Computed values

Crystal, Symmetry, Method, Result, measured
Ta8Si3Ge, P422, DFT-HSE06, elastic stiffness c33 327.1 GPa; elastic stiffness c44 146.7 GPa; polycrystalline Poisson's ratio ν (Hill average) 0.284; longitudinal sound speed in the polycrystalline material 5.289 km s⁻¹; shear sound speed (polycrystalline) 2.902 km s⁻¹; θ_D from the mean sound velocity 380.9 K, -
Zr3MoRu2, P4/mmm, DFT-HSE06, elastic stiffness c33 339.9 GPa; elastic stiffness c44 60.73 GPa; polycrystalline Poisson's ratio ν (Hill average) 0.320; longitudinal sound speed in the polycrystalline material 5.642 km s⁻¹; shear sound speed (polycrystalline) 2.902 km s⁻¹; θ_D from the mean sound velocity 372.6 K, -
LaSc2NO2, P-3m1, DFT-PBEsol, elastic stiffness c33 311.6 GPa; elastic stiffness c44 129.7 GPa; ħω_p (directional average) 4.243 eV; in-plane Drude plasma frequency 4.570 eV; Drude ħω_p (c-axis component) 3.498 eV; ⟨ρλ⟩ (orientational average) 18.85 10⁻¹⁶ Ω m², -
YInAl2N4, I-4, DFT-PBEsol, elastic stiffness c33 165.4 GPa; elastic stiffness c44 98.04 GPa; polycrystalline Poisson's ratio ν (Hill average) 0.336; longitudinal sound speed in the polycrystalline material 6.873 km s⁻¹; shear sound speed (polycrystalline) 3.418 km s⁻¹; θ_D from the mean sound velocity 483.5 K, -
YRu2Ga2C, P4/mmm, DFT-HSE06, elastic stiffness c33 254.3 GPa; elastic stiffness c44 76.02 GPa; polycrystalline Poisson's ratio ν (Hill average) 0.254; longitudinal sound speed in the polycrystalline material 6.241 km s⁻¹; shear sound speed (polycrystalline) 3.584 km s⁻¹; θ_D from the mean sound velocity 479.1 K, -
NbZrS3Te, P3m1, HSE06+D3(BJ), elastic stiffness c33 70.08 GPa; elastic stiffness c44 22.70 GPa; polycrystalline Poisson's ratio ν (Hill average) 0.201, -
NbPt4, I4/m, DFT-PBEsol, elastic stiffness c33 387.6 GPa; elastic stiffness c44 136.6 GPa; polycrystalline Poisson's ratio ν (Hill average) 0.333; longitudinal sound speed in the polycrystalline material 4.714 km s⁻¹; shear sound speed (polycrystalline) 2.360 km s⁻¹; θ_D from the mean sound velocity 317.3 K, -
Mo2NiSi2, P4/mbm, DFT-PBEsol, elastic stiffness c33 294.8 GPa; elastic stiffness c44 134.7 GPa; polycrystalline Poisson's ratio ν (Hill average) 0.320; longitudinal sound speed in the polycrystalline material 6.856 km s⁻¹; shear sound speed (polycrystalline) 3.530 km s⁻¹; θ_D from the mean sound velocity 498.9 K, -
Pt6Ge2S, P-62m, DFT-PBEsol, elastic stiffness c33 166.7 GPa; elastic stiffness c44 58.82 GPa; polycrystalline Poisson's ratio ν (Hill average) 0.415; longitudinal sound speed in the polycrystalline material 3.558 km s⁻¹; shear sound speed (polycrystalline) 1.359 km s⁻¹; θ_D from the mean sound velocity 185.3 K, -
cadmium thiogallate (CdGa2S4), P-42m, DFT-HSE06, elastic stiffness c33 68.60 GPa; elastic stiffness c44 27.93 GPa; polycrystalline Poisson's ratio ν (Hill average) 0.301; longitudinal sound speed in the polycrystalline material 4.693 km s⁻¹; shear sound speed (polycrystalline) 2.504 km s⁻¹; θ_D from the mean sound velocity 293.2 K, "CdGa2S4 (phase not stated): Debye temperature = 394 K (100 K, calorimetric, effective value from heat capacity at the stated temperature)"
Sn3Si11, I-4m2, DFT-PBEsol, elastic stiffness c33 126.1 GPa; elastic stiffness c44 58.31 GPa; polycrystalline Poisson's ratio ν (Hill average) 0.250; Vickers hardness (empirical model) 7.077 GPa; longitudinal sound speed in the polycrystalline material 6.364 km s⁻¹; shear sound speed (polycrystalline) 3.676 km s⁻¹, -
Sc4Ga2N, I4/mmm, DFT-PBEsol, elastic stiffness c33 150.9 GPa; elastic stiffness c44 11.29 GPa; polycrystalline Poisson's ratio ν (Hill average) 0.334, -
Sr2SeTe, R-3m, DFT-r2SCAN, elastic stiffness c33 65.22 GPa; elastic stiffness c44 32.69 GPa; polycrystalline Poisson's ratio ν (Hill average) 0.232; longitudinal sound speed in the polycrystalline material 3.988 km s⁻¹; shear sound speed (polycrystalline) 2.357 km s⁻¹; θ_D from the mean sound velocity 239.4 K, -
In2Al3N3P2, R3m, DFT-PBEsol, elastic stiffness c33 253.0 GPa; elastic stiffness c44 34.96 GPa; polycrystalline Poisson's ratio ν (Hill average) 0.320; Vickers hardness (empirical model) 6.648 GPa; longitudinal sound speed in the polycrystalline material 6.190 km s⁻¹; shear sound speed (polycrystalline) 3.183 km s⁻¹, -
YTi2N3, P-3m1, HISS, elastic stiffness c33 498.7 GPa; elastic stiffness c44 187.6 GPa; polycrystalline Poisson's ratio ν (Hill average) 0.240; longitudinal sound speed in the polycrystalline material 9.096 km s⁻¹; shear sound speed (polycrystalline) 5.316 km s⁻¹; θ_D from the mean sound velocity 797.6 K, -
YRu6P4, P-6m2, DFT-PBEsol, elastic stiffness c33 372.2 GPa; elastic stiffness c44 114.5 GPa; polycrystalline Poisson's ratio ν (Hill average) 0.301; longitudinal sound speed in the polycrystalline material 6.790 km s⁻¹; shear sound speed (polycrystalline) 3.624 km s⁻¹; θ_D from the mean sound velocity 503.6 K, -
Y2CuO2, I4/mmm, DFT-HSE06, elastic stiffness c33 128.4 GPa; elastic stiffness c44 13.04 GPa; polycrystalline Poisson's ratio ν (Hill average) 0.317, -
K4TeSe, P4/mmm, vdW-DF-cx, elastic stiffness c33 28.96 GPa; elastic stiffness c44 6.55 GPa; polycrystalline Poisson's ratio ν (Hill average) 0.305; longitudinal sound speed in the polycrystalline material 3.302 km s⁻¹; shear sound speed (polycrystalline) 1.749 km s⁻¹; θ_D from the mean sound velocity 168.5 K, -
Ta4CoSi, I422, DFT-PBEsol, elastic stiffness c33 369.3 GPa; elastic stiffness c44 108.1 GPa; polycrystalline Poisson's ratio ν (Hill average) 0.304; longitudinal sound speed in the polycrystalline material 5.073 km s⁻¹; shear sound speed (polycrystalline) 2.689 km s⁻¹; θ_D from the mean sound velocity 359.1 K, "Ta4CoSi (P4/mcc): Debye temperature = 346 K (polycrystal, calorimetric, heat capacity at 0.6-10 K)"
BaCa3Te4, P4/mmm, CAM-B3LYP+SOC, elastic stiffness c33 79.74 GPa; elastic stiffness c44 18.35 GPa; polycrystalline Poisson's ratio ν (Hill average) 0.236; longitudinal sound speed in the polycrystalline material 3.885 km s⁻¹; shear sound speed (polycrystalline) 2.283 km s⁻¹; θ_D from the mean sound velocity 227.6 K, -
Pt5SiP, P4/mmm, DFT-PBEsol, elastic stiffness c33 335.8 GPa; elastic stiffness c44 17.59 GPa; polycrystalline Poisson's ratio ν (Hill average) 0.438, -
MgScNO, P4/mmm, DFT-PBEsol, elastic stiffness c33 354.1 GPa; elastic stiffness c44 150.8 GPa; polycrystalline Poisson's ratio ν (Hill average) 0.195; longitudinal sound speed in the polycrystalline material 9.772 km s⁻¹; shear sound speed (polycrystalline) 6.016 km s⁻¹; θ_D from the mean sound velocity 902.9 K, -
Sr2PdAgP2, P-6m2, DFT-PBEsol, elastic stiffness c33 96.49 GPa; elastic stiffness c44 33.96 GPa; ħω_p (directional average) 3.684 eV; in-plane Drude plasma frequency 4.510 eV; Drude ħω_p (c-axis component) 0.209 eV; ⟨ρλ⟩ (orientational average) 27.61 10⁻¹⁶ Ω m², -
HfNi6Ga, P4/mmm, DFT-PBEsol, elastic stiffness c33 266.7 GPa; elastic stiffness c44 129.4 GPa; polycrystalline Poisson's ratio ν (Hill average) 0.311; longitudinal sound speed in the polycrystalline material 5.508 km s⁻¹; shear sound speed (polycrystalline) 2.884 km s⁻¹; θ_D from the mean sound velocity 423.0 K, -
CsLuCdBr6, P312, DFT-PBEsol, elastic stiffness c33 12.98 GPa; elastic stiffness c44 4.97 GPa; polycrystalline Poisson's ratio ν (Hill average) 0.340; longitudinal sound speed in the polycrystalline material 2.126 km s⁻¹; shear sound speed (polycrystalline) 1.047 km s⁻¹; θ_D from the mean sound velocity 103.2 K, -
Ge3Si2C, P3m1, HISS, elastic stiffness c33 264.7 GPa; elastic stiffness c44 71.22 GPa; polycrystalline Poisson's ratio ν (Hill average) 0.210; Vickers hardness (empirical model) 11.63 GPa; longitudinal sound speed in the polycrystalline material 6.865 km s⁻¹; shear sound speed (polycrystalline) 4.159 km s⁻¹, -
beryllium selenide (BeSe), P42/mnm, DFT-r2SCAN, elastic stiffness c33 162.6 GPa; elastic stiffness c44 45.78 GPa; polycrystalline Poisson's ratio ν (Hill average) 0.278; longitudinal sound speed in the polycrystalline material 5.561 km s⁻¹; shear sound speed (polycrystalline) 3.083 km s⁻¹; θ_D from the mean sound velocity 389.7 K, -
CuNi2InSb, P3m1, DFT-PBEsol, elastic stiffness c33 214.6 GPa; elastic stiffness c44 51.20 GPa; ħω_p (directional average) 5.011 eV; in-plane Drude plasma frequency 5.626 eV; Drude ħω_p (c-axis component) 3.469 eV; ⟨ρλ⟩ (orientational average) 13.14 10⁻¹⁶ Ω m², -
LuRuIn5, P4/mmm, DFT-HSE06, elastic stiffness c33 123.5 GPa; elastic stiffness c44 46.46 GPa; polycrystalline Poisson's ratio ν (Hill average) 0.277; longitudinal sound speed in the polycrystalline material 3.913 km s⁻¹; shear sound speed (polycrystalline) 2.174 km s⁻¹; θ_D from the mean sound velocity 255.4 K, -
Ag3Cu, P4/mmm, DFT-r2SCAN, elastic stiffness c33 128.3 GPa; elastic stiffness c44 51.15 GPa; polycrystalline Poisson's ratio ν (Hill average) 0.367; longitudinal sound speed in the polycrystalline material 3.941 km s⁻¹; shear sound speed (polycrystalline) 1.805 km s⁻¹; θ_D from the mean sound velocity 241.0 K, -
RbIrS2, P-3m1, DFT (LDA), elastic stiffness c33 135.1 GPa; elastic stiffness c44 37.43 GPa; polycrystalline Poisson's ratio ν (Hill average) 0.284; longitudinal sound speed in the polycrystalline material 4.609 km s⁻¹; shear sound speed (polycrystalline) 2.530 km s⁻¹; θ_D from the mean sound velocity 307.5 K, -
HfNb2N, P4/nmm, DFT-PBEsol, elastic stiffness c33 327.3 GPa; elastic stiffness c44 50.79 GPa; polycrystalline Poisson's ratio ν (Hill average) 0.359; longitudinal sound speed in the polycrystalline material 5.291 km s⁻¹; shear sound speed (polycrystalline) 2.484 km s⁻¹; θ_D from the mean sound velocity 339.5 K, -